## CuBiSeCl2 [Cmcm]
rev-vdW-DF2 results
calculated band gap Eg: 0.72 eV
experimental value: CuBiSeCl2 (Pnma): band gap 1.33 eV (powder, 300 K, diffuse reflectance)

## CaF2 [Fm-3m, no. 225], under biaxial strain of +2% in the (001) plane, other dimensions fixed
DFT (PBE) results
avg. in-plane stress (+ = tension): 3.562 GPa

## CdHgZn2S4 [P3m1], P3m1 order with 20% unlike pairs
r2SCAN meta-GGA results
unit-cell parameter a: 3.967 Å
c: 13.24 Å
calculated density: 5.266 g/cm3
average nearest-neighbor distance ⟨dNN⟩: 2.408 Å

## ordered Sn0.25Si0.75 [P3, no. 143]
DFT (PBEsol) results
remark: doubtful: the gap is so narrow that the bands may be inverted
harmonic mean of the directional hole effective masses: 0.186 m_e

## CaMg2Bi2 [P-3m1, no. 164], uniaxial strain ε = -4.5% along [11-20]
SevenNet-0 (machine-learned potential) results
remark: without LO-TO splitting
highest optical phonon frequency at Γ: 193 cm-1

## AgBr [F-43m], +1.5% biaxial strain in the (001) plane, other dimensions held
GW (G0W0 from PBE) results
calculated band gap Eg: 2.47 eV
experimental value: unstrained AgBr (Fm-3m): band gap 2.5 eV (powder, UV-vis diffuse reflectance)

## MnPd2Sb [Fm-3m, no. 225], fixed MnCo2Sb cell
DFT-LDA results
magnetization M: 0.92 μB per atom
experimental value: unstrained MnPd2Sb (phase not stated): saturation moment per atom 1.1 μB

## ReW2O9 [P-3m1, no. 164], uniaxial strain ε = -2% along [11-20]
DFT-LDA results
unit-cell parameter a: 5.335 Å
c: 6.601 Å
calculated density: 7.213 g/cm3
average nearest-neighbor distance ⟨dNN⟩: 1.874 Å
shortest Re–neighbor distance in the first coordination shell: 1.866 Å
longest Re–X distance (X = first-shell neighbor): 1.872 Å

## Ca6N2PSb [P4/mmm]
DFT (PBEsol) results
formation energy from the elements: -1.14 eV/atom

## B1 HfC, under 20 GPa
DFT (PBE) results
density of electronic states g(E) within roughly 0.2 eV on either side of the Fermi level: 0.140 states/eV per atom
unscreened plasma energy averaged over polarisation directions: 3.568 eV
(ρλ)_avg over directions: 27.63 10⁻¹⁶ Ω m²

## antifluorite Mg2Sn, under 2 GPa
DFT (PBE) results
remark: without LO-TO splitting
highest optical phonon frequency at Γ: 223 cm-1
experimental value: Mg2Sn (antifluorite, Fm-3m) at ambient pressure: highest zone-centre phonon 221 cm⁻¹ (ceramic, 300 K, Raman spectroscopy)

## Mo4Se5Te3 [Pm]
DFT-LDA results
remark: doubtful
conduction-band effective mass: 0.74 m_e